PET-OMAD-S (machine-learned potential) predicts that zinc silicon nitride in P3m1, trigonal (+1% (101̄0) biaxial strain) has a cell volume per atom of 10.6 A^3/atom. PET-OMAD-S (machine-learned potential) gives CdO in Fm-3m (at 4 GPa) a cell volume per atom of 12.6 A^3/atom. In experiments on CdO (Fm-3m) at ambient pressure, the volume is 12.94 Å³/atom (diffraction). vdW-DF gives aluminium (under uniaxial strain of -2% in the [001] direction) a cell volume per atom of 17.0 A^3/atom. In the lab, unstrained Al (Fm-3m) shows a volume of 16.41 Å³/atom (diffraction). r2SCAN meta-GGA predicts that elemental gallium-I (under 10 GPa pressure) has a cell volume per atom of 17.1 A^3/atom. Measurements on Ga (Cmce) at ambient pressure find a volume of 19.47 Å³/atom (diffraction). PET-OMat-S (machine-learned potential) predicts that In3BN4 in R-3m has a cell volume per atom of 11.2 A^3/atom. DFT (PBEsol) predicts that β-brass (ZnCu) in Pm-3m has a cell volume per atom of 12.3 A^3/atom. In experiments on ZnCu (Pm-3m), the volume is 12.77 Å³/atom (diffraction). r2SCAN meta-GGA predicts that gold has a cell volume per atom of 17.5 A^3/atom. In the lab, Au (Fm-3m) shows a volume of 16.88 Å³/atom (293 K, diffraction). DFT (PBEsol) gives B₄PSb₃ in P4̄3m, cubic a cell volume per atom of 16.1 A^3/atom. r2SCAN meta-GGA gives dipotassium tetrafluorozincate in I4/mmm, tetragonal a cell volume per atom of 15.3 A^3/atom. When K2ZnF4 (I4/mmm) is measured, the volume is 15.42 Å³/atom (diffraction). MACE-MPA-0 (machine-learned potential) predicts that cadmium(II) telluride (under uniaxial strain of +0.8% in the [110] direction) has a cell volume per atom of 36.9 A^3/atom. In the lab, unstrained CdTe (F-43m) shows a volume of 34.01 Å³/atom (diffraction). DFT (PBEsol) predicts that zinc-blende ZnSe in F-43m (+2% biaxial strain in the (111) plane) has a cell volume per atom of 22.9 A^3/atom. As measured, unstrained ZnSe (F-43m) has a volume of 22.76 Å³/atom (diffraction). r2SCAN meta-GGA gives Nb₂Ru₃Ti in P4/mmm, tetragonal a cell volume per atom of 15.3 A^3/atom.